Simulation summary

We ran DFT-PBEsol on BiAg2GaS4 in I-4 and found that its min. optical phonon freq. at Γ (imag. as negative) is 21.56 cm⁻¹, its average high-frequency dielectric constant is 8.529 and its isotropically averaged refractive index n(λ → ∞) is 2.920.
We ran PET-OMat-S (machine-learned potential) on ordered Co$_{2}$Hf$_{0.5}$Zr$_{0.5}$Ge$_{2}$ in Cmmm and found that its G$_{H}$ is 67.93 GPa, its E$_{VRH}$ is 178.6 GPa, its highest Γ-point phonon frequency of the simulation cell is 344.1 cm⁻¹, its formation energy referenced to the I4/mmm phases of Co$_{2}$ZrGe$_{2}$ and Co$_{2}$HfGe$_{2}$ is 0.286 meV atom⁻¹, its Poisson's ratio (Voigt–Reuss–Hill average) is 0.315 and its polycrystalline P-wave velocity is 5.275 km s⁻¹.
When BaRuTe in P$\bar{6}$m2 is calculated with DFT (LDA), the enthalpy of formation is -0.36 eV atom⁻¹.
When ZnHfS2O in Cc is calculated with PBEsol+U, the calculated VBM–CBM gap is 1.17 eV.
When BeZn2CdS4 in P-42m is calculated with evGW@r²SCAN, the calculated VBM–CBM gap is 3.96 eV.
We ran DFT-PBEsol on Sn$_{2}$PbSi in P$\bar{6}$m2 (uniaxial [0001] strain of -3%) and found that its min. optical phonon freq. at Γ (imag. as negative) is 14.36 cm⁻¹.
We ran PBEsol+D4 on Ca$_{3}$SeC$_{3}$ in Cmmm (uniaxial [010] strain of +1.5%, laterally clamped) and found that its energy difference ΔE with respect to the unstrained lattice is 2.360 meV atom⁻¹ and its axial stress under uniaxial loading (tensile positive) is 2.453 GPa.
We ran DFT-r2SCAN on Zr$_{2}$RuIn in P4/mmm (in the unit cell of Zr$_{2}$FeIn) (remark: doubtful: it relaxed to a cell whose proportions differ from the given one's by over 8%) and found that its DOS within ~0.2 eV of E$_{F}$ is 0.924 states/eV per atom and its avg. Fermi velocity v$_{F}$ is 2.829 10⁵ m/s.
When ordered Hf$_{0.5}$Ti$_{0.5}$Au in P4mm (biaxially strained by -1.5% in the (001) plane) is calculated with DFT-r2SCAN, the volume is 17.9 Å³ per atom.
When Rb$_{2}$AuAgSe$_{2}$ in C2/m is calculated with DFT-r2SCAN, the static dielectric constant is 7.6.
When VBrCl in P3m1 is calculated with DFT (LDA) (remark: not the ground state), the min. optical phonon freq. at Γ (imag. as negative) is 168.0 cm⁻¹.
We ran DFT-PBEsol on GaAlB2As2P2 in Pm and found that its volume is 16.8 Å³ per atom.
We ran DFT-PBEsol on Ba$_{3}$Lu$_{4}$O$_{9}$ in R3 (biaxially strained by +2.4% in the (10$\bar{1}$0) plane) and found that its volume is 16.3 Å³ per atom. Experimentally, unstrained Ba3Lu4O9 (R3) has a volume of 16.24 Å³/atom (diffraction).
We ran r²SCAN+D3(BJ)-ATM on VZrS3Se in Cm and found that its enthalpy of formation is -1.36 eV atom⁻¹.
We ran r²SCANh+SOC on Cs3Li2Cl5 in Imm2 and found that its calculated minimum direct band gap is 6.624 eV.
When Ga2AlAsSb2 in Imm2 is calculated with DFT-r2SCAN, the volume is 26.8 Å³ per atom.
When In6As5Sb in P3m1 is calculated with DFT-PBEsol, the C44 is 20.14 GPa, the Poisson's ratio (Voigt–Reuss–Hill average) is 0.304, the Vickers hardness predicted by an empirical model is 3.582 GPa, the polycrystalline P-wave velocity is 3.875 km s⁻¹, the transverse acoustic velocity v$_{T}$ in polycrystalline form is 2.057 km s⁻¹ and the θ$_{D}$ from elastic constants is 222.1 K.
We ran DFT-PBEsol on MgSiO$_{3}$ ilmenite (uniaxial [1$\bar{1}$00] strain of -1.5%) (remark: without LO-TO splitting) and found that its ω$_{max}$(Γ) is 784 cm⁻¹. In experiments on unstrained MgSiO3 (R-3), the highest zone-centre phonon is 802 cm⁻¹ (powder, 293 K, Raman spectroscopy).
We ran DFT-PBEsol on ε-CoSi and found that its bulk elastic modulus is 242 GPa. As measured, it has a bulk modulus of 207 GPa.
We ran DFT-HSE06 on YLiAu$_{4}$ in R3m and found that its calculated VBM–CBM gap is 0.00 eV.
We ran PET-OMat-S (machine-learned potential) on ordered Al$_{0.5}$In$_{0.375}$Ga$_{0.125}$ in P4/mmm (remark: doubtful: it relaxed to a cell whose proportions differ from the given one's by over 8%; without LO-TO splitting) and found that its ω$_{max}$(Γ) is 207 cm⁻¹.
We ran DFT-r2SCAN on CaCuGe in P63/mmc (remark: doubtful: it relaxed to a cell whose proportions differ from the given one's by over 8%) and found that its enthalpy of formation is -0.49 eV atom⁻¹.
We ran SevenNet-0 (machine-learned potential) on Cs3AgTe in P63/m (-1% uniaxial strain along [0001]) (remark: without LO-TO splitting) and found that its ω$_{max}$(Γ) is 191 cm⁻¹.
We ran DFT-r2SCAN on ordered Ba$_{2}$Sn$_{0.5}$Si$_{0.5}$S$_{4}$ in Pm (remark: doubtful: the cell and its end members may not have kept one structure) and found that its formation energy referenced to the P21/m phases of Ba$_{2}$SiS$_{4}$ and Ba$_{2}$SnS$_{4}$ is 8.274 meV atom⁻¹.
When ordered CdS$_{0.6}$Se$_{0.4}$ in I$\bar{4}$m2 (uniaxial [001] strain of +1%) is calculated with SevenNet-l3i5 (machine-learned potential), the min. optical phonon freq. at Γ (imag. as negative) is 35.82 cm⁻¹.
We ran DFT-r2SCAN on zinc blende CdSe in F$\bar{4}$3m (uniaxial [111] strain of +1.5%) and found that its volume is 29.1 Å³ per atom. As measured, unstrained CdSe (P63mc) has a volume of 28.05 Å³/atom (diffraction).
When SrMgO2 in P4/nmm is calculated with vdW-DF3-opt2, the min. optical phonon freq. at Γ (imag. as negative) is 63.53 cm⁻¹.
We ran PBEsol on HSE06 bands + SOC on PtS2 in P63mc and found that its μ$_{h}$ in the basal plane at room temperature is 40.44 cm²/Vs, its μ$_{h}$ along c at room temperature is 43.80 cm²/Vs, its mean in-plane hole mobility at room temperature (plane of strain) is 40.44 cm²/Vs and its mobility of holes along the normal to the strained plane at room temperature is 43.80 cm²/Vs.
We ran HSEsol on Sr$_{2}$OTe in P4/nmm and found that its calculated minimum direct band gap is 2.751 eV.
We ran DFT-HSE06 on MgPbHg2S4 in I-42m and found that its calculated minimum direct band gap is 2.388 eV.
We ran HSE03+SOC on HfV$_{5}$C$_{3}$N$_{3}$ in P3m1 and found that its calculated VBM–CBM gap is 0.00 eV.
We ran DFT-PBEsol on Zr2CrZn3 in R-3m and found that its C33 is 208.1 GPa, its C44 is 75.89 GPa, its highest Γ-point phonon frequency of the simulation cell is 314.8 cm⁻¹, its max. atomic spin moment m$_{s}$ is 1.970 Bohr magnetons, its Poisson's ratio (Voigt–Reuss–Hill average) is 0.281 and its polycrystalline P-wave velocity is 5.010 km s⁻¹.